Simulation summary

Formula, Space group, System, Functional, Remark, Result, expt.
LiSr2AgP2, "Amm2, #38", -, MS2, doubtful: it includes the strain energy of another functional's geometry, energy per atom referenced to the P-6m2 atomic arrangement -1.508 meV per atom, -
BaNbF6, Fm-3m, -, WC, "doubtful: the average over energy may be far from the value at the Fermi level itself, and can even change the other way", D(E) averaged from about 0.2 eV below to about 0.2 eV above E_F 1.799 states/eV per atom, -
Ba3Lu2S6, "I4/mmm, #139", -, LAK, -, theoretical E_g^dir 1.989 eV, -
V2TaIr9, "P4/mmm, #123", -, SevenNet-0 (machine-learned potential), -, atomic volume 14.5 Å³/atom, -
Li2CdSi, "F-43m, #216", -, r²SCAN, -, formation energy per atom -0.25 eV/atom, -
Cu4BeZnGe2Se6Te2, "Pm, #6", "(001) biaxial strain, ε = +1.6%", BEEF-vdW, -, strain energy E_s 3.684 meV per atom; mean in-plane stress σ_∥ (positive = tensile) 1.565 GPa, -
MnGe, P213, "+2% biaxial strain in the (111) plane, other dimensions held", PBEsol+DMFT, -, largest persistent d-electron local moment in the paramagnet 1.563 μ_B; largest instantaneous d-shell magnetic moment 2.447 μ_B; effective mass enhancement 3.298, -
ordered Ta0.5Nb0.5C, "P-6m2, #187", -, SCAN, -, D(E) averaged from about 0.2 eV below to about 0.2 eV above E_F 0.350 states/eV per atom, -
CuGaTe2, "Pm, #6", -, HSE06+D3(BJ), -, theoretical E_gap 0.46 eV, "CuGaTe2 (chalcopyrite, I-42d): band gap 1.24 eV (direct)"
C18H10Se4, "P-1, #2", -, r²SCAN+D3(BJ), without LO-TO splitting, top zone-centre optical mode 3203 cm-1, -
K2CaH4, "I4/mmm, #139", -, DD-PBE0, -, theoretical E_g^dir 6.024 eV, -
SrIrPd, "Imma, #74", -, SevenNet-0 (machine-learned potential), -, bulk modulus 113 GPa, -
Hg2Zn6SeSTe6, "Cm, #8", -, SevenNet-l3i5 (machine-learned potential), -, Hill-averaged shear modulus G_H 17.37 GPa; Young's modulus E in the Hill approximation 46.15 GPa; ν_VRH 0.328; longitudinal acoustic velocity (polycrystalline average) 3.391 km/s; polycrystalline shear wave velocity 1.714 km/s; elastic Debye temperature θ_D 185.6 K, -
SnO2, "I-42d, #122", -, HSE06, -, theoretical E_gap 3.92 eV, "SnO2 (rutile, P42/mnm): band gap 3.59 eV (direct forbidden)"
SrHF, "P4/nmm, #129", -, TPSS, -, theoretical E_g^dir 3.429 eV, -
Au3AgSn3, Cm, +0.5% biaxial strain in the (100) plane, TM, -, theoretical E_gap 0.00 eV, -
Ti3PbO, "Pm-3m, #221", -, optB88-vdW, -, total magnetic moment per atom 0.46 μB per atom, -
Ca2MoO4, "I4/mmm, #139", -, r²SCAN, -, atomic volume 13.0 Å³/atom, -
BaSrCa2Se8, P422, on the lattice of BaSrCa2Te8, r²SCAN, -, m_e* 0.45 mₑ, -
LaNiBi2, "P4/nmm, #129", -, LDA, -, D(E) averaged from about 0.2 eV below to about 0.2 eV above E_F 0.687 states/eV per atom, -
WPd2Pt, "I4/mmm, #139", "(001) biaxial strain, ε = +1.5%", MACE-MPA-0 (machine-learned potential), -, strain energy E_s 7.001 meV per atom; mean in-plane stress σ_∥ (positive = tensile) 4.654 GPa, -
Ca2HfNb3Ir4, "C222, #21", -, MACE-MPA-0 (machine-learned potential), -, atomic volume 21.2 Å³/atom, -
CSe2, Pbcn, at 2 GPa, PET-MAD-S 1.6+D3(BJ) (machine-learned potential), -, atomic volume 24.5 Å³/atom, -
Si5C3, P-4m2, at 1.5 GPa, vdW-DF-C09, -, atomic volume 12.1 Å³/atom, -
BaNiSn2, Cmcm, -, PBEsol, -, D(E) averaged from about 0.2 eV below to about 0.2 eV above E_F 0.600 states/eV per atom; Hill-averaged shear modulus G_H 32.09 GPa; Young's modulus E in the Hill approximation 82.04 GPa; ν_VRH 0.278; longitudinal acoustic velocity (polycrystalline average) 3.832 km/s; polycrystalline shear wave velocity 2.124 km/s, -
Ti3Co2NiSi3, "P3m1, #156", fixed Hf3Co2NiSi3 cell, r²SCAN+rVV10, -, theoretical E_gap 0.00 eV, -
TiCo4Al3, P4/mmm, -, mBEEF, -, theoretical E_gap 0.00 eV, -
Bi2ScS4Cl, C2/m, -, PBEsol, -, formation energy per atom -1.02 eV/atom, -
KAuS2O8, P-1, -, PBEsol, -, atomic volume 14.4 Å³/atom, KAuS2O8 (C2/c): volume 13.87 Å³/atom (diffraction)
LaScO3, "R-3c, #167", fixed LaAlO3 cell, PBEsol, -, ε(0) 50.8, unstrained LaScO3 (Pnma): static permittivity 30 (298 K)
TiTa6Nb2, "P-3m1, #164", -, PBEsol, -, D(E) averaged from about 0.2 eV below to about 0.2 eV above E_F 1.391 states/eV per atom, -
α-Al, -, [001]–[110] shear strain: +1.12%, PBEsol, -, theoretical E_gap 0.00 eV, "unstrained Al (Fm-3m): band gap 0 eV (a metal, no gap)"